First-principles data

Formula  Space group  Functional  Formation energy [eV/atom]  observed
BiITe  P-3m1  rev-vdW-DF2  -0.3  BiITe (P3m1): formation enthalpy -82.58 kJ/mol, or -0.2853 eV/atom (298 K, EMF data of Aliev and Babanly 2008)
AgHf3Te  Cmcm  r2SCAN+rVV10  -0.2  -
La3SbS6  P63  r²SCAN  -1.9  -
BeO4Zn3  Pmn21  r²SCAN  -1.9  -
Cs2Zr9Ru12Al5Sb2  P-4m2  r²SCAN  -0.7  -
Hf2N2Te  Immm  r²SCAN  -1.6  -
CdS  P42/mnm  r2SCAN+rVV10  -0.7  CdS (greenockite, P63mc): formation enthalpy -161.9 kJ/mol (298.15 K)
F3MgTl  P63/mmc  r2SCAN+rVV10  -3.1  -
Cs2Ba2Te3  R-3m  r2SCAN+rVV10  -1.6  -
Hg3Na2Y2  P4mm  r2SCAN+rVV10  -0.4  -
CsCa2SmCu8Si6As2  P4/mmm  r²SCAN  -0.4  -
AsRb2Se2  P21/c  HSE06+D3  -0.9  -
Ba2La2Sb3  I213  r2SCAN+rVV10  -1.3  -
Ca3Zn3Al9Te20  R3  r²SCAN  -0.8  -
langasite-type Ga5La3O14Sn  -  HSE  -2.5  -
C12Si2Sr3  P-6m2  r²SCAN  -0.2  -
Ge2Ir2KZn  P4/nmm  r2SCAN+rVV10  -0.1  -
TaNb6PdSe  P4/nmm  rev-vdW-DF2  -0.2  -
BrGaS  R3m  HSE06+D3  -0.9  -
fluorite-type F2Mg  -  r2SCAN+rVV10  -3.7  F2Mg (P42/mnm): formation enthalpy -1120 kJ/mol (298 K, thermochemical tables)
AuBi3Sr5  P63/mcm  r2SCAN+rVV10  -1.1  -
Ca4ClIIr2La  I4/mcm  r²SCAN  -1.0  -
ZnV2O6  Pbcn  r²SCAN  -2.3  -
As2GeSr2  Pmc21  r2SCANh  -0.9  -